[RPBE] corundum-type Mg4Ta2O9 [P-3c1] (remark: without LO-TO splitting): top zone-centre optical mode = 773 cm-1; vs experimental value: highest zone-centre phonon = 823 cm⁻¹ (powder, 84 K, Raman scattering)
[B3LYP] skutterudite cobalt triantimonide (remark: without LO-TO splitting): top zone-centre optical mode = 254 cm-1; vs experimental value: highest zone-centre phonon = 275 cm⁻¹ (skutterudite, infrared-active Fu mode, far-infrared reflection)
[revPBE] rutile magnesium fluoride (remark: without LO-TO splitting): top zone-centre optical mode = 471 cm-1; vs experimental value: highest zone-centre phonon = 515 cm⁻¹ (polarized Raman scattering at room temperature)
[BLYP] EuPd2Si2 [#139] (remark: without LO-TO splitting): top zone-centre optical mode = 297 cm-1; vs experimental value: highest zone-centre phonon = 339 cm⁻¹ (tetragonal ThCr2Si2-type, single crystal, 300 K, Raman scattering)
[vdW-DF3-opt2] brucite magnesium hydroxide [#164] (remark: without LO-TO splitting): top zone-centre optical mode = 3658 cm-1; vs experimental value: highest zone-centre phonon = 3696 cm⁻¹ (brucite, powder, FTIR)
[MS2] cubic spinel cadmium chromite (remark: without LO-TO splitting): top zone-centre optical mode = 680 cm-1; vs experimental value: highest zone-centre phonon = 647 cm⁻¹ (cubic spinel, single crystal, 290 K, Raman scattering)
[revPBE] Mn3O4 [I41/amd] (remark: without LO-TO splitting): top zone-centre optical mode = 575 cm-1; vs experimental value: highest zone-centre phonon = 660 cm⁻¹ (tetragonal spinel, single crystal, 300 K, Raman scattering)
[optB88-vdW] tetragonal potassium copper fluoride [#140] (remark: without LO-TO splitting): top zone-centre optical mode = 465 cm-1
[DFT-PBEsol] monoclinic bismuth manganite [#15] (remark: without LO-TO splitting): top zone-centre optical mode = 527 cm-1; vs experimental value: highest zone-centre phonon = 635 cm⁻¹ (monoclinic distorted perovskite, single crystal, 300 K, Raman)
[BEEF-vdW] K3GdF6 [P21/c] (remark: without LO-TO splitting): top zone-centre optical mode = 427 cm-1
[HSEsol] neodymium gallate [#62] (remark: without LO-TO splitting): top zone-centre optical mode = 721 cm-1
[PBE+D3] β-manganese sulfide (remark: D3 may have made this false; without LO-TO splitting): top zone-centre optical mode = 310 cm-1; vs experimental value: MnS (rock salt, Fm-3m): highest zone-centre phonon = 185 cm⁻¹ (infrared reflectance)